First-principles data

CHGNet 0.3.0 (machine-learned potential) predicts that Zr5Te4 (space group I4/m) (uniaxially strained by +1% along [100]) has an average volume per atom of 25.9 Å³ per atom. Experiment gives unstrained Zr5Te4 (I4/m) a volume of 24.74 Å³/atom (293 K, diffraction).

HSE06+D3 gives W2TiS5Te (space group Cm) ((001) plane strained biaxially by +1%) a calculated band gap of 0.72 eV.

r2SCAN meta-GGA predicts that In6P3NSb2 (space group P3m1) has a density of 5.359 g/cc, a mean nearest-neighbour (NN) spacing of 2.505 Å, a lattice parameter a of 4.210 Å, a lattice parameter c of 20.98 Å and an average N-site bond length (4 nearest neighbors) of 2.396 Å.

PBEsol+DMFT gives Ni9Cd3CN2 (space group P-3m1) a largest long-lived d-shell local moment in the paramagnetic state of 0.102 μB, a largest instantaneous d-shell magnetic moment of 1.014 μB and a ratio of the quasiparticle effective mass to the band mass of 1.440.

HSE06 hybrid DFT predicts that Pt2CoPdNi4Si4 (space group Amm2) (+1% biaxial strain parallel to (001), zero out-of-plane strain) has a density of electronic states g(E) within roughly 0.4 eV on either side of the Fermi level of 0.210 states/eV per atom, a strain energy of 3.519 meV atom⁻¹ and an average in-plane stress (σ_xx + σ_yy)/2 (tensile > 0) of 4.526 GPa.

rev-vdW-DF2 gives Ir3CuAl6 (space group P3m1) a calculated band gap of 0.00 eV.

r2SCAN meta-GGA gives Sc3As2S (space group P-3m1) a calculated band gap of 0.00 eV.

SCAN predicts that Mo5Cr (space group C2/m) has a density of electronic states g(E) within roughly 0.2 eV on either side of the Fermi level of 0.564 states/eV per atom.

MACE-MPA-0 (machine-learned potential) gives YLuIn2Al4 (space group P4/mmm) an average volume per atom of 20.8 Å³ per atom.

DFT-LDA gives alpha-N (space group Pa-3) an average volume per atom of 17.2 Å³ per atom.

HSE06 hybrid DFT predicts that Pb5SnS3Te3 (space group P3m1) (uniaxially strained by -2.4% along [0001]) has a lattice parameter a of 4.425 Å, a lattice parameter c of 21.00 Å, a density of 7.619 g/cc, a mean nearest-neighbour (NN) spacing of 3.074 Å, a distance from tin to the closest atom in its first coordination shell of 2.945 Å and a longest Sn bond length in the first coordination shell of 3.150 Å.

r2SCAN meta-GGA gives In8P3Sb5 (space group P3m1) a formation energy of -0.23 eV/atom.

r2SCAN meta-GGA gives InGaAl4As4P2 (space group Cm) an average volume per atom of 22.9 Å³ per atom.

r2SCAN meta-GGA gives Cd2Sn4Se5Te (space group P3m1) a formation energy of -0.44 eV/atom.

PBEsol+SOC gives Fe7Ni2 (space group P-3m1) a net magnetization of 2.14 μB per atom.

DFT (PBEsol) predicts that GdCN2F (space group Cmcm) has a net magnetization of 1.40 μB per atom.

SevenNet-l3i5 (machine-learned potential) predicts that Ba3SrZn3Br14 (space group P31m) has an average volume per atom of 31.5 Å³ per atom.

r2SCAN meta-GGA gives Cr3Ge (space group P63/mmc) a formation energy of 0.25 eV/atom.

DFT-LDA predicts that Pd2S (space group P63/mmc) has a density of electronic states g(E) within roughly 0.2 eV on either side of the Fermi level of 0.603 states/eV per atom.

DFT (PBEsol) predicts that FeCoNi2 (space group Pmmm) has a formation energy of -0.03 eV/atom.

TASK gives BaCdSeTe (space group R3m) a hole conductivity effective mass (directional harmonic mean) of 0.591 mₑ.

MACE-MPA-0 (machine-learned potential) gives ScMn2Ge4 (space group I4/mmm) a lowest zone-center optical phonon frequency (negative if imaginary) of 59.81 cm⁻¹.

r2SCAN meta-GGA predicts that LuNi3Si2 (space group P6/mmm) (+0.5% biaxial strain in the (0001) plane) has a calculated band gap of 0.00 eV.

r2SCAN meta-GGA predicts that LuNiPd3In (space group R3m) has a calculated band gap of 0.00 eV.

DFT (PBEsol) gives CaCoPd2Ga4 (space group R-3m) a density of electronic states g(E) within roughly 0.2 eV on either side of the Fermi level of 0.489 states/eV per atom, a DOS spin polarization near E_F of -11.96 % and a maximum spin magnetic moment on a single atom of 0.461 μB.

HSE06 hybrid DFT gives Na2LiCu3C6 (space group R32) a calculated band gap of 2.77 eV.

r2SCAN meta-GGA predicts that LiNbO3-type TiMnO3 (remark: not the ground state) has a net magnetization of 1.00 μB per atom.

HISS predicts that HfZr2VN4 (space group Cm) (uniaxially strained by +0.75% along [100]) has a net magnetization of 0.00 μB per atom.

HSEsol gives In3Al4As6Sb (space group Imm2) a calculated band gap of 1.01 eV.

r2SCAN+D3(BJ) gives MoW3S7Te (space group P3m1) a m_e* of 0.42 mₑ.

DFT (PBEsol) predicts that Ta2PtSi2 (space group Immm) (using the Zr2PtSi2 cell parameters) has an incompressibility of 140 GPa.

DFT (PBEsol) gives Ag2CuSn9 (space group C2/m) a density of 7.727 g/cc, a mean nearest-neighbour (NN) spacing of 2.784 Å, a lattice parameter a of 17.22 Å, a unit cell dimension b of 7.306 Å, a lattice parameter c of 4.605 Å and a lattice parameter β (conventional cell) of 91.54 deg.